Computed values

When BeCdHg3S5 (R3m) is calculated with HSE06 hybrid DFT, the lowest optical phonon frequency at Γ (imaginary shown as negative) is 21.72 cm-1.

We ran HSE06 hybrid DFT on Zr3V2CN4 (P3m1) (remark: doubtful) and found that its volume is 10.9 Å³ per atom.

We ran SevenNet-0 (machine-learned potential) on In3Al2P4Sb (Imm2) (remark: without LO-TO splitting) and found that its highest phonon wavenumber at q = 0 (without LO–TO splitting) is 372 cm-1.

In experiments on InTe (Fm-3m), the volume is 29.22 Å³/atom (diffraction). We ran HSE06+D3(BJ) on indium monotelluride (R3m) and found that its volume is 33.6 Å³ per atom.

When Y2Mn2Ga (Cmmm) is calculated with HSE06 hybrid DFT, the DOS within ~0.2 eV of EF is 0.553 states/eV per atom, the polycrystalline shear modulus in the Voigt-Reuss-Hill approximation is 29.42 GPa, the Young's modulus (Voigt–Reuss–Hill average) is 79.48 GPa, the Poisson's ratio (Hill) is 0.351, the isotropic aggregate VP is 4.578 km/s and the shear sound speed (polycrystalline) is 2.194 km/s.

When Cs3InCl6 (R-3) is calculated with BLYP (remark: doubtful), the mh* (harmonic average over directions) is 4.055 m0.

When BaSrPdGa (R3m) (at 4 GPa) is calculated with HSE06 hybrid DFT, the computed band-gap energy is 0.00 eV.

We ran rVV10 on Ge3SbGaTe6 (R3m) (remark: without LO-TO splitting) and found that its highest phonon wavenumber at q = 0 (without LO–TO splitting) is 178 cm-1.